Computed values

GLLB-SC run on ordered Ga1.5Al0.5O3 (Cm, #8), +1% biaxial strain in (100), no Poisson relaxation finished: electron band mass = 0.32 m₀
AM05 run on GeTi3O8 (R3m, #160) finished: V/N = 23.5 Å^3/atom
PBE+D3(BJ) run on B1 LiH, ε_[110] = +1.5%, uniaxial finished: lowest optical-branch frequency at the BZ center (negative for an imaginary mode) = 651.6 1/cm
r²SCAN run on HAlO2 (Pa-3, #205), ε_[001] = +1.6%, uniaxial finished: calculated smallest direct gap = 6.298 eV
SevenNet-l3i5 (machine-learned potential) run on ordered Zr0.5Ti0.5Se2 (P-4m2, #115) finished: V/N = 23.3 Å^3/atom [experimental value: Zr0.5Ti0.5Se2 (P2/m): volume 23.13 Å³/atom (diffraction)]
GGA-PBE run on Zr3Ti4N7 (C2/m, #12), uniaxial strain ∥ [001]: +1.6%, transverse dimensions constant finished: D(E) averaged from about 0.4 eV below to about 0.4 eV above EF = 0.407 states/eV per atom
r²SCAN run on PtGe3Se3Te (P4/mmm, #123), ε_[110] = +2%, uniaxial (remark: doubtful) finished: D(E) averaged from about 0.2 eV below to about 0.2 eV above EF = 0.223 states/eV per atom
GGA-PBE run on MgZnSiGeO6 (R3, #146), biaxial ε∥ = -3%, (0001) plane finished: V/N = 9.3 Å^3/atom
GGA-PBEsol run on MgZn2O3 (I-4m2, #119), +1% biaxial strain in (100), no Poisson relaxation finished: average nearest-neighbor distance ⟨dNN⟩ = 1.984 Å, minimum first-shell coordination distance d_min of Zn = 1.988 Å, longest center-to-vertex distance in the Zn coordination polyhedron = 1.993 Å
PBE+U run on Li4Fe3WO8 (R-3m) finished: cell length a = 6.171 Å, lattice constant c = 14.61 Å
GGA-PBE run on Ti3PtSi4 (Pm, #6) finished: D(E) averaged from about 0.2 eV below to about 0.2 eV above EF = 0.618 states/eV per atom
GGA-PBE run on HfNbO4 (R-3m, #166) finished: D(E) averaged from about 0.4 eV below to about 0.4 eV above EF = 0.246 states/eV per atom
PET-MAD-S 1.6+D3(BJ) (machine-learned potential) run on γ-GaSe (R3m), +3% biaxial strain in the (0001) plane (remark: without LO-TO splitting) finished: ω_max(Γ) = 295 1/cm [experimental value: unstrained GaSe (γ, R3m): highest zone-centre phonon 307.4 cm⁻¹ (single crystal, 298 K, A1 mode, Raman scattering)]
GGA-PBE run on ordered Si0.5Ge2.5N4 (Pm, #6) (remark: doubtful: it includes the strain energy of another functional's geometry) finished: enthalpy of formation = -0.19 eV atom⁻¹
GGA-PBEsol run on RbSn2AsBr2 (P-6m2, #187), at the lattice parameters of RbPb2AsBr2 finished: Voigt–Reuss–Hill shear modulus = 11.95 GPa, E_VRH = 31.06 GPa, elastic stiffness coefficient c11 = 35.74 GPa, elastic stiffness coefficient c12 = 19.33 GPa, elastic stiffness coefficient c13 = 18.25 GPa, elastic stiffness coefficient c33 = 52.90 GPa
WC run on ScInAlN3 (P3m1, #156), biaxial ε∥ = -1%, (0001) plane finished: strain energy = 3.547 meV/atom, average in-plane stress (σxx + σyy)/2 (tensile > 0) = -5.118 GPa
GGA-PBEsol run on ordered Sn0.5Si0.5O2 (P21, #4), +3% biaxial strain in (001), no Poisson relaxation (remark: doubtful) finished: hole effective mass (harmonic mean over directions) = 4.956 m₀
LDA+U run on cubic perovskite SrCoO3, biaxial ε∥ = -3%, (001) plane finished: net spin moment = 0.52 μB per atom [experimental value: unstrained SrCoO3 (cubic perovskite, Pm-3m): saturation moment per atom 0.5 μB]
optB88-vdW run on ordered SbTe0.5Se0.5 (R-3m, #166) (remark: doubtful: it relaxed to a cell whose proportions differ from the given one's by over 8%) finished: calculated E_gap = 0.00 eV
EAM (force field) run on TiCoAgAl (P4mm, #99), biaxial ε∥ = -3.6%, (001) plane (remark: doubtful: it relaxed to a cell whose proportions differ from the given one's by over 8%) finished: strain energy = 16.53 meV/atom, average in-plane stress (σxx + σyy)/2 (tensile > 0) = -5.042 GPa
GGA-PBE run on FePtNi (P3m1, #156) finished: D(E) averaged from about 0.2 eV below to about 0.2 eV above EF = 0.858 states/eV per atom, avg. Fermi velocity vF = 4.049 10⁵ m/s, spin polarisation near the Fermi level = -57.74 %, highest spin magnetic moment among all atomic sites = 2.783 μ_B
r²SCAN run on IrPtNi2Si4 (Pm, #6), ε_[001] = +0.5%, uniaxial finished: calculated E_gap = 0.00 eV
WC run on Ni3Ag3Sn2 (Pm), +3.6% biaxial strain in the (001) plane finished: calculated E_gap = 0.00 eV
GFN1-xTB (tight binding) run on InGa3N3Sb (P3m1, #156), biaxial ε∥ = -1%, (0001) plane finished: V/N = 15.4 Å^3/atom
GGA-PBEsol run on CaTiCo10 (P6/mmm, #191), biaxial ε∥ = -4.5%, (0001) plane (remark: doubtful) finished: net spin moment = 1.11 μB per atom
PET-OMat-S (machine-learned potential) run on Cd4MnS5 (R3m, #160), biaxial ε∥ = -3%, (0001) plane finished: strain energy = 13.60 meV/atom, average in-plane stress (σxx + σyy)/2 (tensile > 0) = -2.902 GPa
GGA-PBE run on Ag2CuSn (Pmn21, #31), shear strain of +6.75% between the [001] and [100] directions finished: D(E) averaged from about 0.2 eV below to about 0.2 eV above EF = 0.279 states/eV per atom, strain energy = 8.397 meV/atom, tangential stress = 2.181 GPa
r²SCAN run on Zr2W3N5 (R-3m, #166), at p = 20 GPa finished: calculated E_gap = 0.00 eV
GGA-PBE run on BiCoS3 (P4mm, #99), uniaxial strain ∥ [001]: +2%, transverse dimensions constant finished: D(E) averaged from about 0.2 eV below to about 0.2 eV above EF = 0.773 states/eV per atom
GGA-PBE run on KNaH2Te2 (Pm, #6) finished: V/N = 29.0 Å^3/atom
MACE-MPA-0 (machine-learned potential) run on FePtPdNi (Pmm2, #25) finished: V/N = 13.8 Å^3/atom
GGA-PBE run on BaTiGa4 (P6/mmm) finished: D(E) averaged from about 0.2 eV below to about 0.2 eV above EF = 0.821 states/eV per atom, spin polarisation near the Fermi level = 30.04 %, highest spin magnetic moment among all atomic sites = 0.690 μ_B